hexagonal Ti$_{2}$Fe$_{3}$Ga [P6$_{3}$/mmc, no. 194] / PBE (remark: doubtful) / volume 13.3 Å³ per atom
L12 Ni$_{3}$Fe [Pm-3m, no. 221] / PBEsol / volume 10.6 Å³ per atom; vs observed: volume = 11.14 Å³/atom (diffraction)